Computed values

| Crystal | Space group | observed | Method | Remark | Result |
|---|---|---|---|---|---|
| BaCuFeO3 | I4/mmm | - | r2SCAN+U | - | largest atomic moment 3.71 μB; magnetisation 0.00 T; lead of parallel spins over the best other order -136 meV per magnetic atom |
| CaCrO3 | Pnma, No. 62 | ordered moment 1.2 μB (perovskite, for Cr, quoted experimental value) | r2SCAN+U | - | largest atomic moment 1.63 μB; magnetisation 0.00 T; lead of parallel spins over the best other order -16 meV per magnetic atom |
| MnFe3Ge4 | Cm | - | r²SCAN | - | largest atomic moment 2.98 μB; magnetisation 0.95 T; size of the spin polarisation at Fermi level 29 %; lead of parallel spins over the best other order 6.5 meV per magnetic atom |
| CaMn6O12Si | I4_1/acd, No. 142 | - | r2SCAN+U | - | largest atomic moment 3.43 μB; magnetisation 1.31 T; lead of parallel spins over the best other order 19 meV per magnetic atom |
| Ir2O7Ti | C2/m, No. 12 | - | r2SCAN+rVV10 | - | largest atomic moment 0.73 μB; magnetisation 0.00 T; size of the spin polarisation at Fermi level 0.00 %; lead of parallel spins over the best other order -38 meV per magnetic atom |
| Co9MnSi2Tm5Zr | P6_3mc, No. 186 | - | r²SCAN | 4f moments left out | largest atomic moment 3.30 μB; magnetisation 0.30 T; size of the spin polarisation at Fermi level 19 %; lead of parallel spins over the best other order -13 meV per magnetic atom |
| CaMnN3Ti | Pmmn, No. 59 | - | r²SCAN | - | largest atomic moment 3.24 μB; magnetisation 0.00 T; size of the spin polarisation at Fermi level 0.00 %; lead of parallel spins over the best other order -214 meV per magnetic atom |
| Co9Fe2Ga4W | P4/mmm, No. 123 | - | r²SCAN | - | largest atomic moment 3.10 μB; magnetisation 1.15 T; size of the spin polarisation at Fermi level 61 %; lead of parallel spins over the best other order 48 meV per magnetic atom |